| Compound | Space group | Case | Method | Remark | Result | measured |
|---|---|---|---|---|---|---|
| CoCu2 | I4/mmm | - | WC | - | density of states N(E) averaged over approximately EF ± 0.2 eV 0.837 states/eV per atom; average vF 3.508 10⁵ m/s; electron spin polarization in an energy window around EF -62.09 %; maximum atom-resolved spin moment 1.659 μ_B | - |
| aluminium (Al) | - | slab cut parallel to the (0001) plane, thickness ≈ 7 Å, Co substituted for the outermost Al | DFT (PBEsol) | - | mean nearest-neighbor separation 2.421 Å; separation of the outermost nuclei along the surface normal 3.580 Å; distance from a substituted site to the nearest host atom in the film 2.421 Å | - |
| Cs2O | - | (11-20) film, about 8 Å thick | HSE06@PBE | - | computed VBM–CBM gap 1.9 eV | - |
| Hf2ZrC3 | P-3m1 | neutral C interstitial, 24-atom cell, from the pure elements | r2SCAN+SOC | doubtful: it includes the strain energy of another functional's geometry | defect formation enthalpy ΔHf 4.3 eV | - |
| rhombohedral SnPbCd2Li4 | R-3m, No. 166 | neutral Li vacancy (V(Li)) (14-fold site), 32 atoms/cell | DFT (PBE) | - | mean outward relaxation of the nearest neighbours around the defect -0.054 Å; largest displacement of a host atom 0.241 Å | - |
| tetragonal Ga2Mn6CN | P4/mmm, No. 123 | Cu dopant on a Mn site (Cu(Mn)) (next to 2 N), dopant: Cu, 8.33% | DFT (PBE) | - | a-axis length 3.823 Å; c lattice constant 7.579 Å; mean distance between the dopant and its 2 nearest neighbours 1.968 Å; relative variation of the volume per atom 1.662 % | - |
| orthorhombic MoWGe4 | Cmme, No. 67 | (110) slab, 6.1 Å thick film | DFT (PBEsol) | - | mean nearest-neighbor separation 2.505 Å; geometric slab thickness excluding atomic radii 5.538 Å; smallest interatomic separation 2.452 Å | - |
| Na2LiCu3Cl6 | P31m | - | DFT (r2SCAN) | doubtful | hole effective mass (harmonic mean over directions) 1.631 m₀ | - |
| tetragonal MoWSi4 | I4_1/amd, No. 141 | (001) slab, 7.8 Å thick film | DFT (PBEsol) | - | density of states N(E) averaged over approximately EF ± 0.2 eV 0.503 states/eV per atom | - |
| trigonal Ni3Mg2CaH9 | P-3m1, No. 164 | - | MACE-MPA-0 (machine-learned potential) | - | formation energy per atom -0.3 eV/atom | - |
| monoclinic InSe | C2/m | sheet, 4 layers | HSE06@PBE | - | electron affinity 3.9 eV | InSe (layered, R3m): electron affinity 4.45 eV (few layers) |
| AgGa2 | P4/mmm | neutral Ag vacancy, 24-atom cell | DFT (LDA) | - | density of states N(E) averaged over approximately EF ± 0.4 eV 0.377 states/eV per atom | - |
| δ′-Ti2N | I41/amd | (110) surface, 7.3 Å film | DFT (PBEsol) | - | mean nearest-neighbor separation 1.986 Å; geometric slab thickness excluding atomic radii 5.714 Å; smallest interatomic separation 1.913 Å | - |
| ThTiB4 | Cmmm | neutral B vacancy (site 1 of 3), 24-atom cell, from the pure elements | r2SCAN+SOC | doubtful: it includes the strain energy of another functional's geometry | defect formation enthalpy ΔHf 3.0 eV | - |
| monoclinic SnGe2 | Cm, No. 8 | - | PET-MAD-S 1.6 (machine-learned potential) | - | formation energy per atom 0.0 eV/atom | - |
| hexagonal Ni3Hf | P6_3/mmc, No. 194 | (0001) slab, 10.7 Å thick film | DFT (PBEsol) | doubtful | density of states N(E) averaged over approximately EF ± 0.2 eV 0.481 states/eV per atom | - |